formula; symmetry; case; functional; remark; result; expt.
CeZr6Sn16TcO48; P-31m; -; r2SCAN; -; V/N 12.3 Å³ per atom; -
L12 Pt3Sn; Pm-3m; (111) surface; PET-MAD, on structures that it relaxed and DFT didn't; on (111), nearest to Pt; "MLIP activation barrier E_a for dissociation of adsorbed H₂S at MLIP-optimized geometries 0.08 eV; transition-state energy E_TS for dissociative adsorption of H₂S (ML force field for both relaxation and energies) -0.67 eV; MLIP energy of adjacent coadsorbed H₂S fragments (MLIP-relaxed structures) -0.89 eV"; -
PbGe₇O₁₆; #1; (212̄) surface; r2SCAN; may be polar; E_surf 0.77 J m⁻²; -
Hf₂CdCaO₆; #26; (001) surface; r2SCAN; -; E_surf 1.51 J m⁻²; -
Bi₃SbS₆; #26; -; r²SCAN+D4; -; V/N 25.2 Å³ per atom; -
BaHfTi3N5; Cmcm; -; r2SCAN; -; net magnetization 0.00 μB per atom; -
Ba₃SiO₆; #15; -; HSE06; -; "theoretical direct gap E_g^dir 5.53 eV; theoretical band gap including spin-orbit coupling 5.51 eV"; -
Re₂MoSi₅; #123; no spin; r2SCAN; -; heat of formation -0.37 eV/atom; -
CdI2-type germanium diiodide; -; -; HSE06; -; theoretical E_g 2.66 eV; band gap = 2.59 eV (optical measurement)
LiH₂AsO₄ (lithium dihydrogen arsenate); #12; -; r²SCAN+D4; -; "modulus of elasticity in shear 33 GPa; Young's modulus 87 GPa"; -
MgDyCsSe₃; #63; -; r2SCAN; -; V/N 31.8 Å³ per atom; -
Y₇TiGeW₇O₃₂; #1; -; r²SCAN+U; -; heat of formation -2.85 eV/atom; -
BiSiAsO₆; #149; -; HSE06; -; theoretical E_g 4.50 eV; -
Pt₃₅GeS₃₆; #25; -; r²SCANh; -; net magnetization 0.00 μB per atom; -
Hf₁₄Li₇N₁₈; #12; compare: mixture; RPBE against the same mixture relaxed again; -; ΔE_RPBE vs. competing-phase mixture 25 meV per atom; -
PdY; #62; -; r2SCAN; -; "modulus of elasticity in shear 28 GPa; Young's modulus 75 GPa"; -